First-principles data

calcite-type ScBO$_3$ was studied in DD-r2SCANH, where its calculated bandgap energy equals 7.77 eV. MgSr$_2$BaO$_4$ (Cmmm) was studied in HSE06, where its calculated bandgap energy equals 3.80 eV. Within HSE06, ZrMg$_2$O$_4$ (P4$_3$22) is found to have a calculated bandgap energy of 6.31 eV. CuCo$_2$Fe$_8$ (C2/m) was studied in r²SCAN, where its calculated bandgap energy equals 0.00 eV. Within HSE06, NiFeO(PO4) (Pnma) is found to have a calculated bandgap energy of 3.54 eV. Within r²SCAN, CaLi$_2$SiS$_4$ (I$\bar{4}$2m) is found to have a calculated bandgap energy of 3.08 eV. Ba2P2O7 (Pnma) was studied in HSE06, where its calculated bandgap energy equals 6.97 eV. Within GW (G₀W₀@HSE06), LaNb7O12 (P21/c) is found to have a calculated bandgap energy of 1.17 eV. Within r²SCAN, ZnCaOS (P6$_3$mc) is found to have a calculated bandgap energy of 3.39 eV. When ZnCaOS (P63mc) is measured, the optical gap is 4.5 eV (the peak of the host exciton's band, not its onset, at 10 K, by luminescence excitation spectroscopy, on a powder). Within HSE06, MnMgLa$_2$Sr$_2$O$_8$ (Pmm2) is found to have a calculated bandgap energy of 3.78 eV. Lu2Cu(SO4)2(TeO3)2 (P-1) was studied in HSE06, where its calculated bandgap energy equals 4.40 eV. Within HSE06, TiLi$_8$O$_6$ (R$\bar{3}$) is found to have a calculated bandgap energy of 5.09 eV.